Computed values

We ran DFT (PBEsol) on MnCo2Al2Ga2 (P4mm) (1 + 1 superlattice) and found that its formation energy from the elements is -0.35 eV/atom.
We ran HSE06 hybrid DFT on SrLiSbTe$_3$ (P2$_1$/m, monoclinic) and found that its V/N is 31.9 A^3/atom.
When Cr$_2$Co (Fd$\bar{3}$m, cubic) is calculated with r2SCAN meta-GGA, the formation energy from the elements is 0.57 eV/atom.
We ran DFT-LDA on B1 PbSe and found that its bulk modulus B$_0$ is 59 GPa. When PbSe (Fm-3m) is measured, the bulk modulus is 54.1 GPa.
We ran AM05 on LaYAs2Te2 (Pmc21) (1 + 1 superlattice) (remark: doubtful: it includes the strain energy of another functional's geometry) and found that its formation energy from the elements is -1.22 eV/atom.
When Ba$_3$Sr$_3$Sn$_2$O$_2$ (R$\bar{3}$m, rhombohedral) (superlattice with 2/2 periodicity) is calculated with r2SCAN meta-GGA, the formation energy from the elements is -1.66 eV/atom.
When CeSnO$_4$ (R$\bar{3}$m, rhombohedral) (superlattice with 1/1 periodicity) is calculated with r2SCAN0, the calculated bandgap is 4.36 eV.
We ran DFT (PBEsol) on Fe$_2$RuRhPt$_2$ (P4mm, tetragonal) (superlattice with 1/1 periodicity) (remark: not the ground state) and found that its magnetic moment is 0.81 μB/atom.